GdScO3 [Pnma] / PBEsol ΔSCF, scaled to measurement / estimated lowest 4f→5d absorption energy of Ce³⁺ 3.55 eV
KNaMg2Si4O10F2 [C2/m] / r2SCAN meta-GGA / net spin moment 0.0 μB/atom
NiMnV4O12 [C2], (100) surface / r2SCAN+U / E_surf 0.6 J/m^2
PdAu (111) [No. 141] / r2SCAN meta-GGA / E_surf 1.4 J/m^2
1:2 ordered perovskite Ba3MgTa2O9 / HSE06 hybrid DFT / cell volume per atom 14 Å3/atom [lab value: volume = 13.65 Å³/atom (diffraction)]
Nb2OF8 [No. 13] / r2SCAN meta-GGA / formation enthalpy -3.3 eV per atom
CaAg (010) [No. 63] / r2SCAN meta-GGA (remark: on (010), O next to Ca, H to Ag) / r2SCAN H2O* dissociation barrier 0.22 eV / r2SCAN TS energy for H2O dissociation relative to the gas-phase molecule and clean surface -0.535 eV
LuCo3NiB [P6/mmm] / r2SCAN+rVV10 / cell volume per atom 12 Å3/atom
chalcopyrite BeSnP2 (110) / r2SCAN meta-GGA / E_surf 1.0 J/m^2
Ge3Te4 (100) [No. 19] / r2SCAN+rVV10 / valence band maximum below the vacuum level 4.8 eV
Bi2Ga4O9 [No. 55], gap: HSE06 / the Bethe-Salpeter equation (on r2SCAN's bands, from HSE06's gap) / first bright exciton energy (based on the HSE06 gap) 3.94 eV
MgSb4Te7 [No. 164] / r2SCAN+rVV10 / cell volume per atom 32 Å3/atom
HgN3 (100) [No. 14] / r2SCAN+rVV10 / valence band maximum below the vacuum level 6.3 eV
Zr2CoCuGe2 [No. 26] / r2SCAN+rVV10 / bulk modulus 150 GPa
BaCN2 [No. 167] / r2SCAN meta-GGA / self-trapped hole level depth 1.32 eV / EST (hole) 0.51 eV
chalcopyrite CuBS2 (110) / r2SCAN+rVV10 / E_surf 0.6 J/m^2
Cd5TeS4 [I-4m2] / HSE06 hybrid DFT / computed minimum direct energy gap 1.39 eV [lab value: CdS0.8Te0.2 (alloy, wurtzite, P63mc): optical gap = 2.0 eV (film, direct allowed transition, optical transmission)]
Mg4Cd8Zn4OTe15 [No. 1] / HSEsol / computed electronic band gap Eg with SOC included 1.07 eV / ρ_calc 5.44 g cm⁻³ / E_hull (compound itself excluded from the hull) 103 meV atom⁻¹
In3Te2 (01-15) [No. 166] / r2SCAN+rVV10 / E_surf 0.4 J/m^2
TlPaO3 [No. 221] / HSE06 hybrid DFT / computed minimum direct energy gap 4.20 eV / computed electronic band gap Eg with SOC included 3.86 eV
orthorhombic ZnSiN2 / DD-r2SCANH with spin-orbit coupling / DD-r2SCANH minimum direct gap minus fundamental gap 0.30 eV
LiBa3Ru2O9 [No. 63] / r2SCAN meta-GGA (remark: the magnetic order is undecided) / site magnetic moment (max.) 1.13 μ_B / saturation magnetization 0.00 T
Li5BaAg2 [No. 71] / r2SCAN+rVV10 / formation enthalpy -0.1 eV per atom
Li3Ga(BO3)2 [No. 2] / r2SCAN meta-GGA / formation enthalpy -2.4 eV per atom